[r2SCAN+U] 1T-MnO2 (P-3m1, No. 164): ΔE_f = -1.78 eV per atom; vs experimental value: MnO2 (phase not stated): formation enthalpy = -519.7 kJ/mol (298 K)
[r2SCAN+U+rVV10] BiFe3O6 (bismuth iron oxide) (Pm, No. 6): V/N = 13.4 Å³ per atom
[r2SCAN] Sc3FeMn2ZnNa3O10 (Cm, No. 8): calculated density = 4.16 g/cm3, energy above the lowest-energy combination of other phases = 56 meV atom⁻¹, atomisation energy per atom = 5.34 eV per atom
[r2SCAN+U] Nb2VO5 (niobium vanadium oxide) (P1, No. 1): ΔE_f = -2.66 eV per atom
[HSE06] Mg6La3Sb7O28 (P-1, No. 2): theoretical energy band gap = 3.09 eV
[r2SCAN+rVV10] NbAsS5 (P-1, No. 2): ΔE_f = -0.58 eV per atom
[r2SCAN+U] Mn3WO6 (R3): V/N = 11.5 Å³ per atom; vs experimental value: Mn3WO6 (R-3): volume = 11.96 Å³/atom (diffraction)
[SCAN] Mn3AlB (Pm-3m): maximum magnetic moment on an individual atom = 2.95 μ_B, saturation magnetization = 1.69 T, abs((N_↑ − N_↓)/(N_↑ + N_↓)) at E_F = 22 %, energy of the lowest non-ferromagnetic order relative to the ferromagnetic state = 28 meV per magnetic atom
[r2SCAN+rVV10] TiSe2 (titanium selenide) (P-31m, No. 162): modulus of rigidity = 48 GPa, E-modulus = 122 GPa
[r2SCAN] TiNF (P21/c, No. 14), treated as non-magnetic: ΔE_f = -2.47 eV per atom
[r2SCAN] MgAl3O (magnesium aluminum oxide) (P3m1, No. 156): calculated density = 2.97 g/cm3, energy above the lowest-energy combination of other phases = 112 meV atom⁻¹, atomisation energy per atom = 4.14 eV per atom, N(E_F) = 0.25 per eV per atom
[HSE06] LiInS (P4/nmm): theoretical energy band gap = 0.73 eV
[r2SCAN] CsAgI2 (cesium silver iodide) (C2/c, No. 15): modulus of rigidity = 4 GPa, E-modulus = 11 GPa
[PBEsol+DMFT at 600 K] CaNb4O6 (calcium niobium oxide) (P4/mmm, No. 123): proportion of states on the magnetic ions at the poorer edge of the DMFT band gap, defined as 0 if the gap is absent or set by a broad band = 0.00 %
[r2SCAN+rVV10] Cs2CeO3 (cesium cerium oxide) (Cmc21, No. 36): calculated density = 5.36 g/cm3, energy above the lowest-energy combination of other phases = -32 meV atom⁻¹, atomisation energy per atom = 4.98 eV per atom
[r2SCAN+DMFT at 600 K with a fixed double counting, paramagnetic] PdVSe4 (palladium vanadium selenide) (P-3m1, No. 164), double counting: fixed, bands: r2scan, kelvin: 600: gap in the paramagnetic DMFT spectral function = 0.0 eV, max. long-lived local moment m_z (DMFT, PM phase) = 1.11 μ_B, highest DMFT-calculated instantaneous local moment along the quantization axis = 2.03 μ_B
[r2SCAN] (11-2)-oriented Fe4Mn3CrTi3Zr surface (Cm, No. 8): surface formation energy = 2.38 J m-2
[r2SCAN+U] Y2VMoO6 (yttrium vanadium molybdenum oxide) (P21/c, No. 14): V/N = 11.8 Å³ per atom
[r2SCAN] CaY2CrFe2C6 (Amm2): V/N = 12.7 Å³ per atom
[the RPA on the bulk modulus (on r2SCAN's orbitals)] intermetallic FeCoAl4 (P4/mmm, No. 123): bulk modulus K calculated within the RPA = 141 GPa
[r2SCAN+rVV10] ZrMo2O7 (zirconium molybdenum oxide) (P21, No. 4): V/N = 11.8 Å³ per atom
[HSE06] BiFeO3 (P63cm): theoretical E_g^dir = 2.41 eV
[r2SCAN+rVV10] PdIn2Se4 (palladium indium selenide) (P4/mcc, No. 124): calculated density = 6.01 g/cm3, energy above the lowest-energy combination of other phases = 11 meV atom⁻¹, atomisation energy per atom = 3.51 eV per atom
[r2SCAN+U] BaCoPtO4 (barium cobalt platinum oxide) (R3, No. 146): calculated density = 7.48 g/cm3, energy above the lowest-energy combination of other phases = 92 meV atom⁻¹
[r2SCAN+U] brucite-type MnO2H2: energy lowering from the trial's own spin structure to the most stable one found, whether collinear or non-collinear = 0.0 meV per magnetic atom, non-collinear energy gain ΔE at fixed cell and atomic positions = 0.0 meV per magnetic atom, noncollinear (NCL) energy gain ΔE vs. the lowest collinear (CL) state = 0.0 meV per magnetic atom, energy lowering from the most stable planar or collinear to a non-coplanar spin structure = 0.0 meV per magnetic atom, stabilization energy of the lowest collinear or noncollinear state relative to the ferromagnet = 2 meV per magnetic atom, magnetisation with non-collinear order allowed = 0.00 T
[r2SCAN+DMFT at 600 K with U = 6.4 eV, J = 0.82 eV and a fixed double counting] intermetallic NbWMn4 (P63mc, No. 186), u: 6.4, j: 0.82, double counting: fixed, bands: r2scan, kelvin: 600: proportion of states on the magnetic ions at the poorer edge of the DMFT band gap, defined as 0 if the gap is absent or set by a broad band = 0.00 %
[r2SCAN+rVV10] alpha-MgSO4: modulus of rigidity = 58 GPa, E-modulus = 141 GPa
[r2SCAN+U] Sr2YFe3O8 (strontium yttrium iron oxide) (P4/mmm, No. 123): theoretical E_g^dir = 1.81 eV, theoretical E_gap with SO coupling = 1.55 eV
[r2SCAN+U] CrWO4 (chromium tungsten oxide) (Cmmm, No. 65): ΔE_f = -2.26 eV per atom
[PBEsol] TaCr2AlC2 (tantalum chromium aluminum carbide) (P63/mmc, No. 194) (remark: the magnetic order is undecided): total magnetic moment per atom = 0.00 μB/atom
[r2SCAN] MnFeN (Pmn21): total magnetic moment per atom = 0.00 μB/atom
[r2SCAN+U] AuHfTiO5 (gold hafnium titanium oxide) (Pbcn, No. 60): total magnetic moment per atom = 0.00 μB/atom